DFT results

We ran DFT-PBEsol on CaMg2Bi2 (P-3m1) (+1.5% biaxial strain in the (0001) plane) and found that its volume is 30.1 Å³ per atom. In the lab, unstrained CaMg2Bi2 (P-3m1) shows a volume of 29.57 Å³/atom (173 K, diffraction).
When HfRu2As2 (I4/mmm) is calculated with PET-MAD-S 1.6 (machine-learned potential), the volume is 16.3 Å³ per atom.
We ran DFT-PBEsol on Hf5TiS6 (P-62m) and found that its volume is 16.3 Å³ per atom.
When Zr2TiSe4Te2 (C2/m) is calculated with rVV10, the volume is 26.9 Å³ per atom.
We ran DFT-PBEsol on Co2AgAl2 (Cm) and found that its volume is 13.1 Å³ per atom.
We ran PET-MAD-S 1.6 (machine-learned potential) on W2Al3 (P4/m) and found that its volume is 15.1 Å³ per atom.
When In4GaN5 (Imm2) is calculated with PET-OMat-S (machine-learned potential), the volume is 15.2 Å³ per atom.
We ran DFT-r2SCAN on LaAuZnAs2 (P3m1) and found that its volume is 22.8 Å³ per atom.
We ran rVV10 on La2Pd2SnAs (P-6m2) (under 2 GPa) and found that its volume is 24.4 Å³ per atom.
When RuIrGe2 (P4/mmm) is calculated with DFT-PBEsol, the volume is 13.9 Å³ per atom.
When Si5C (P3m1) (under biaxial strain of +1.6% in the (0001) plane) is calculated with GFN1-xTB (tight binding), the volume is 18.7 Å³ per atom.
When Zr3Nb2WN6 (P3m1) is calculated with DFT-r2SCAN, the volume is 11.2 Å³ per atom.
When MnCo2Zn4 (R-3m) is calculated with DFT-r2SCAN, the volume is 12.9 Å³ per atom.
We ran r²SCAN-L on Ni3Si (P63/mmc) and found that its volume is 10.6 Å³ per atom.
When CsNa4H5 (C2/m) is calculated with DFT (LDA), the volume is 16.1 Å³ per atom.
When PdCu3N (Pm-3m) is calculated with DFT (LDA), the volume is 10.8 Å³ per atom.
When InGa5P4As2 (P3m1) is calculated with DFT-PBEsol, the volume is 21.8 Å³ per atom.
We ran rVV10 on HgBr2 (P3m1) and found that its volume is 30.2 Å³ per atom. Measurements on HgBr2 (Cmc21) find a volume of 32.73 Å³/atom (diffraction).
When CsLiS (R-3m) is calculated with DFT-HSE06, the volume is 32.4 Å³ per atom.
We ran BEEF-vdW on CaCu2SiP (I4mm) and found that its volume is 16.2 Å³ per atom.
When Li2O (Pnma) is calculated with DFT-HSE06, the volume is 7.5 Å³ per atom. Experimentally, Li2O (Fm-3m) has a volume of 8.22 Å³/atom (diffraction).
We ran r²SCAN+SOC on D022 TaNi3 (I4/mmm) and found that its volume is 12.0 Å³ per atom. When it is measured, the volume is 12.26 Å³/atom (diffraction).
We ran DFT-PBEsol on YTa2Rh3 (P4/mmm) and found that its volume is 17.1 Å³ per atom.
When WMoGa (I4mm) is calculated with vdW-DF3-opt2, the volume is 15.4 Å³ per atom.
When KLiGeF6 (P312) is calculated with r²SCAN+D3(BJ), the volume is 14.2 Å³ per atom.
We ran DFT-PBEsol on LaSc2Zn (P4/mmm) and found that its volume is 23.2 Å³ per atom.
When N (P63/mmc) (+3% uniaxial strain along [11-20]) is calculated with r²SCAN+rVV10, the volume is 19.3 Å³ per atom.
We ran DFT-r2SCAN on ordered PbS0.5Se0.5 (I4_1/amd) (under 2 GPa) and found that its volume is 27.1 Å³ per atom.
We ran r²SCAN+rVV10 on H3OCl (R3m) (remark: doubtful: it relaxed to a cell whose proportions differ from the given one's by over 8%) and found that its volume is 10.6 Å³ per atom.
We ran TPSS on Zr4N (Cmmm) and found that its volume is 19.4 Å³ per atom.
We ran MACE-MPA-0 (machine-learned potential) on LaYNi2 (Pm) and found that its volume is 21.5 Å³ per atom.
We ran r²SCAN0 on ordered Hf0.25Zr0.75IrAs (P-43m) and found that its volume is 18.7 Å³ per atom.